First-principles data

triclinic C4H5N3O5 [P-1] by rVV10 -> V/N 9.5 A^3/atom; vs expt.: volume = 9.84 Å³/atom (170 K, diffraction)
wurtzite GaP [P63mc], sheared by +3.38% between the [1-100] and [11-20] axes by DFT (LDA) (remark: doubtful) -> CBM effective mass 0.33 mₑ; vs expt.: GaP (F-43m): electron mass = 0.25 m_e (n-type, cyclotron mass, B along [100], pulsed-field cyclotron resonance)
FeV2InN [P4/mmm], on the lattice of FeCo2InN by DFT (r2SCAN) -> bulk modulus K 280 GPa
trigonal NiAuAgIn2 [P3m1], uniaxial strain ε = -1% along [11-20] by MS0 -> N(E) within ~0.2 eV of EF 0.472 states/eV per atom
1T-NbS2 by vdW-DF -> N(E) within ~0.2 eV of EF 0.635 states/eV per atom, average band velocity magnitude at EF 4.243 10⁵ m/s
orthorhombic Zr2AgAuZn4 [Amm2] by MACE-MPA-0 (machine-learned potential) -> V/N 17.5 A^3/atom
cubic Rb2CoF6 [Fm-3m], uniaxial strain ε = -3.6% along [001] by AM05 -> N(E) within ~0.2 eV of EF 0.897 states/eV per atom, spin polarisation of the electronic states near the Fermi level -100 %, largest local magnetic moment (spin contribution) 0.818 Bohr magnetons
Sr3AsClBr2 [P4/mmm], +0.5% biaxial strain in the (001) plane by MACE-MPA-0 (machine-learned potential) -> V/N 35.1 A^3/atom